When a neutral Al vacancy (site 1 of 2) in YInAl2N4 in I-4 (40-atom cell) is calculated with r²SCAN, the calculated widest band gap in the vicinity of the Fermi level is 0.915 eV and the calculated ε(lowest unoccupied) − ε(highest occupied) is 0.335 eV.
We ran r²SCAN on the point defect Sb_Te in rhombohedral CdHg3SeTe3 in R3m (1-in-12 replacement) and found that its unit-cell parameter a is 9.131 Å, its unit-cell parameter c is 11.21 Å, its doped-site bond distance d_avg, averaged over the 4 nearest neighbours is 2.731 Å and its ΔV/V (per-atom volumes) is -0.344 %.
We ran PET-OMat-S (machine-learned potential) on the point defect Zn_Ge in tetragonal YbFe2Ge2 in I4/mmm (1-in-10 replacement) and found that its energy of substitution is 0.8 eV.
When the point defect V_S[0] in trigonal Na2Nb2Se3S in P3m1 (32 atoms/cell) is calculated with HSE, the average outward relaxation of the first-neighbor shell around the defect is -0.025 Å and the largest displacement of a host atom is 0.068 Å.
When a (100)-oriented surface of monoclinic Y2RhSn in P21/m (slab thickness = 5.8 Å) is calculated with HISS, the calculated band-gap energy is 0.0 eV.
We ran optB86b-vdW on a (100)-oriented surface of tetragonal YAuBi2 in P4/nmm (slab thickness = 9.2 Å) (remark: doubtful) and found that its DOS within ~0.2 eV of EF is 0.546 states/eV per atom.
We ran SCAN+rVV10 on the point defect V_Sn[0] (site 1 of 2) in monoclinic MgCd3Sn2O6 in Pm (24-site supercell, all Δμ = 0 relative to the elemental phases) (remark: doubtful: it includes the strain energy of another functional's geometry) and found that its energy of formation is 3.7 eV.
Experiment gives BiI (C2/m) a band gap of 0.17 eV (roughly, a direct gap, at 80 K, by angle-resolved photoemission, on a single crystal). When the point defect Sn_Bi (site 2 of 4) in α-bismuth(I) iodide (6.25% Sn substitution) is calculated with HSE06+D3(BJ), the calculated widest band gap in the vicinity of the Fermi level is 0.418 eV, the calculated ε(lowest unoccupied) − ε(highest occupied) is 0.418 eV, the net μ_spin per cell is 1 Bohr magnetons and the largest local spin magnetic moment μ_spin is 0.256 Bohr magnetons.
We ran HSE on a sheet of HgPF6Br and found that its calculated ε(lowest unoccupied) − ε(highest occupied) is 3.717 eV.
When monoclinic RhSeI in P21/m is calculated with GGA-PBEsol, the calculated smallest direct gap is 0.767 eV.
When a (11-20)-oriented surface of rhombohedral BeHgS2 in R3m (slab thickness = 7.5 Å) is calculated with HSE, the EA is 3.8 eV.
When a (010) film of CoPt3Ni3 (about 7 Å thick (on the ordered crystal's own axes), with Au for the outermost Pt) is calculated with GGA-PBEsol, the net magnetic moment μ is 0.7 μ_B/atom.
We ran HISS on a (11-20)-oriented surface of trigonal PdCo2NiGe2 in P3m1 (slab thickness = 8.0 Å) and found that its net magnetic moment μ is 0.6 μ_B/atom.
We ran PBEsol+DMFT on the point defect V_O[0] (next to 1 Mn and 1 Ta) in orthorhombic Ba4MnTaO8 in Cmmm (28 atoms/cell) and found that its largest lasting magnetic moment of any d shell in the paramagnetic regime is 4.771 Bohr magnetons and its largest instantaneous d-shell magnetic moment is 4.794 Bohr magnetons.
We ran vdW-DF2 on the point defect H_i[0] in tetragonal LaYPd2 in P4/mmm (32-site supercell, all Δμ = 0 relative to the elemental phases) (remark: doubtful: it includes the strain energy of another functional's geometry) and found that its energy of formation is 0.1 eV.
We ran r²SCAN on trigonal Al3B3N3Sb2P in P31m and found that its ΔE_mix vs. P3m1 AlBNP and P3m1 AlBNSb is -2.249 meV atom⁻¹.